DFT results

CHGNet 0.3.0 (machine-learned potential) run on CrTiCN (Cm), at 4.5 GPa finished: volume per atom = 9 A^3/atom
PBEsol run on monoclinic ScInSi₂O₇ (C2), (010) biaxial strain, ε = -1% finished: volume per atom = 12 A^3/atom
PET-OMat-S (machine-learned potential) run on CoAuSn8 (C222) finished: volume per atom = 25 A^3/atom
PBEsol run on tetragonal Na₂MgZnAs₂ (P4̄m2), (001) biaxial strain, ε = -2% finished: volume per atom = 21 A^3/atom
PET-OMat-S (machine-learned potential) run on orthorhombic CoCuGe₂ (Pnnm) finished: volume per atom = 15 A^3/atom
MACE-MPA-0 (machine-learned potential) run on CdI2-type PdTe₂, (0001) biaxial strain, ε = +1% finished: volume per atom = 26 A^3/atom [observed: unstrained PdTe2 (P-3m1): volume 23.90 Å³/atom (113 K, diffraction)]
LDA+SOC run on cinnabar-type CdTe finished: volume per atom = 29 A^3/atom [observed: CdTe (F-43m): volume 34.01 Å³/atom (diffraction)]
PBE run on orthorhombic VNbO₄ (Cmmm) finished: volume per atom = 11 A^3/atom
rev-vdW-DF2 run on trigonal InAgB₂C₂ (P3̄m1) finished: volume per atom = 11 A^3/atom
GFN1-xTB (tight binding) run on monoclinic ordered WS₀.₂₅Se₁.₇₅ (Pm), (001) biaxial strain, ε = +0.5% finished: volume per atom = 19 A^3/atom
PBE run on full-Heusler TiCo₂Sn finished: volume per atom = 14 A^3/atom [observed: volume 13.96 Å³/atom (diffraction)]
PBE+D3(BJ) run on hexagonal SrSi₂ (P6/mmm) finished: volume per atom = 22 A^3/atom [observed: SrSi2 (P4332): volume 23.26 Å³/atom (diffraction)]
Tersoff (force field) run on R8 Si finished: volume per atom = 18 A^3/atom [observed: Si (Fd-3m): volume 20.02 Å³/atom (diffraction)]
LDA run on niningerite (MgS) finished: volume per atom = 17 A^3/atom [observed: volume 17.61 Å³/atom (diffraction)]
rev-vdW-DF2 run on ScB7N8 (Imm2) finished: volume per atom = 10 A^3/atom
PBE run on tetragonal YTi₂Pb₂Sb (P4mm), pressure: 2 GPa finished: volume per atom = 25 A^3/atom
BKS (force field) run on SiO2 (I4/mmm) finished: volume per atom = 18 A^3/atom [observed: SiO2 (P3221): volume 12.56 Å³/atom (diffraction)]
SevenNet-l3i5 (machine-learned potential) run on AuNi3Ag2Sn2 (Pmm2) finished: volume per atom = 16 A^3/atom
rev-vdW-DF2 run on orthorhombic SiSe2 (Ibam), -0.5% biaxial strain in the (100) plane finished: volume per atom = 27 A^3/atom [observed: unstrained SiSe2 (Ibam): volume 28.25 Å³/atom (diffraction)]
PBE+D3 run on hexagonal SnO₂ (P6₃mc), (0001) biaxial strain, ε = +1.5% finished: volume per atom = 13 A^3/atom [observed: unstrained SnO2 (P42/mnm): volume 11.97 Å³/atom (diffraction)]
r2SCAN run on 8H-ZnS (P63mc), +1.2% biaxial strain in the (0001) plane finished: volume per atom = 20 A^3/atom [observed: unstrained ZnS (8-layer polytype, P63mc): volume 19.71 Å³/atom (diffraction)]
PBE+D3(BJ) run on K3Sb (P63/mmc) finished: volume per atom = 42 A^3/atom [observed: volume 42.02 Å³/atom (diffraction)]
PET-OMat-S (machine-learned potential) run on MnCo3PbGa3 (R3), +1% biaxial strain in the (0001) plane (remark: doubtful: it relaxed to a cell whose proportions differ from the given one's by over 8%) finished: volume per atom = 15 A^3/atom
PBE run on NaCl-type CaTe, pressure: 0.5 GPa finished: volume per atom = 32 A^3/atom [observed: CaTe (Fm-3m) at ambient pressure: volume 31.93 Å³/atom (diffraction)]